Simulation summary

zinc-blende CdTe in F-43m, -1% uniaxial strain along [111]
functional: PBEsol
volume: 34.1 Å³/atom
experimental value: unstrained CdTe (F-43m): volume = 34.01 Å³/atom (diffraction)